{"compound": "Nb₃As", "space_group": "P4₂/n", "method": "r²SCAN", "magnetic moment per atom [μ_B/atom]": 0.00}
{"compound": "CuMg2AlSe4", "space_group": "Pmn21", "method": "r2SCAN+rVV10", "ρ [g/cm³]": 3.99, "energy above the convex hull of competing phases [meV per atom]": 28, "cohesive energy per atom [eV per atom]": 3.87}
{"compound": "Ag2ZrF7", "space_group": "Cmcm", "method": "PBE0", "ΔH_f [eV per atom]": -2.49}
{"compound": "CaCoP₂O₇", "space_group": "P1̄", "method": "r2SCAN+U", "ΔH_f [eV per atom]": -2.57}
{"compound": "Ca3Mg4Sn4", "space_group": "Immm", "method": "r²SCAN", "K_0 [GPa]": 45}
{"compound": "Nb₄FeSi", "space_group": "P4/mcc", "method": "r²SCAN", "width of the photon-energy interval showing hyperbolic behaviour [eV]": 0.00, "CIELAB chroma C*_ab": 2, "CIE L*": 80.7, "a*": 0.00, "b* component in CIE L*a*b* color space": 2, "smallest principal plasma frequency ħω_p [eV]": 1.75}
{"compound": "Ti3ON", "space_group": "Imm2", "system": "spin-orbit: if heavy", "method": "phonons alone in r2SCAN, at 300 K", "phonon contribution to the electrical resistivity at room temperature [μΩ cm]": 53.45, "electron mean free path λ at room temperature (r2SCAN, with any SOC correction) [nm]": 2.6}
{"compound": "yttrium gallium garnet (Y₃Ga₅O₁₂)", "method": "r²SCAN", "energy separation to the next conduction band at the CBM [eV]": 1.16, "closest approach in energy of the top valence band to the next lower band around the VBM [eV]": 0.00, "hole effective mass in the lightest direction [m₀]": 5.76, "highest hole effective mass in any crystal direction [m₀]": 5.76, "splitting between the spin-up and spin-down valence band maxima [eV]": 0.00, "separation ΔE between the top valence band and the next lower band at the hole band edge [eV]": 0.00}
{"compound": "Nb₅Bi", "space_group": "Cmmm", "method": "r2SCAN, from the optical spectrum", "conduction-electron plasma energy [eV]": 3.65}
{"compound": "CuSi2P3", "space_group": "Cc", "method": "HSE06", "volume [Å^3/atom]": 17.9}
{"compound": "CdGa₄Sb₄Se", "space_group": "Imm2", "method": "HSE06 with spin-orbit coupling", "bandgap calculated using HSE06 with SOC [eV]": 0.40, "HSE06 spin splitting at the valence band maximum [meV]": 19, "HSE06 k-linear spin-splitting coefficient at the VBM [eV Å]": 1.64, "relative weight of the Rashba component in the HSE06 valence-band-edge spin texture [%]": 69, "HSE06 VB-edge uniaxial spin fraction [%]": 96, "overall weight of one spin axis in the VB-edge spin texture with the HSE06 hybrid functional [%]": 91}
{"compound": "TiTa5C6", "space_group": "C2/m", "method": "r²SCAN", "shear modulus μ [GPa]": 229, "Young's modulus E [GPa]": 557, "measured": "TiTa5C6 (alloy, Fm-3m): Young's modulus = 544 GPa"}
{"compound": "CaSn₂Sb₂", "space_group": "Cmcm", "method": "r2SCAN+rVV10", "volume [Å^3/atom]": 30.3}
{"compound": "aluminum arsenide (AlAs)", "method": "Boltzmann equation in r2SCAN", "coherence fraction κ_C/(κ_P + κ_C) at room temperature from r2SCAN BTE calculations [%]": 0.32, "max-to-min anisotropy ratio of the phonon thermal conductivity at room temperature from r²SCAN BTE calculations": 1.00, "lowest principal lattice thermal conductivity at room temperature from the phonon Boltzmann equation with r2SCAN force constants [W m-1 K-1]": 101.92, "r2SCAN BTE mode-averaged phonon linewidth normalized by frequency at room temperature [%]": 0.28, "lattice thermal conductivity (κ_xx + κ_yy + κ_zz)/3 at room temperature (r2SCAN, BTE) [W m-1 K-1]": 101.92, "measured": "thermal conductivity = 91 W/(m K) (zincblende, 298 K)"}
{"compound": "HfRh", "space_group": "Pm3̄m", "method": "r²SCAN", "magnetic moment per atom [μ_B/atom]": 0.00}
{"compound": "InAlTe₃", "space_group": "Cc", "method": "HSE06", "magnetic moment per atom [μ_B/atom]": 0.00}